DFT results

With PBEsol, we obtain for the (001) surface of HfTiO₄ (hafnium titanate) (P2₁, No. 4) (slab thickness = 10.1 Å) an electron affinity of 1.84 eV.
Calculations on the (110) surface of Sn (Ia-3) (5.6 Å film, hydrogen-capped) with PBEsol yield an electron affinity of 3.82 eV.
Calculations on the (11-20) surface of Ga₂InSbAs₂ (P3m1, No. 156) (slab thickness = 8.6 Å) with PBE+D3 yield an electron affinity of 3.94 eV.
Calculations on the (110) surface of CdTe (cadmium(II) telluride) (slab thickness = 9.1 Å) with LDA yield an electron affinity of 4.02 eV. Measurements on CdTe (F-43m) find an electron affinity of 4.28 eV.
With WC, we obtain for the (0001) surface of beta-trisilicon tetranitride (slab thickness = 5.9 Å) an electron affinity of 3.92 eV. In the lab, Si3N4 (amorphous) shows an electron affinity of 2.1 eV.
With PBE, we obtain for the (100) surface of SnSiO₄ (Pmn2₁, No. 31) (slab thickness = 5.9 Å) an electron affinity of 6.23 eV.
With PBE, we obtain for the (10-10) surface of ZnMgO₂ (R-3m, No. 166) (slab thickness = 3.5 Å) an electron affinity of 4.11 eV.
Calculations on an atomically thin sheet of 1T-hafnium disulphide (1 monolayer) with LDA yield an electron affinity of 5.43 eV.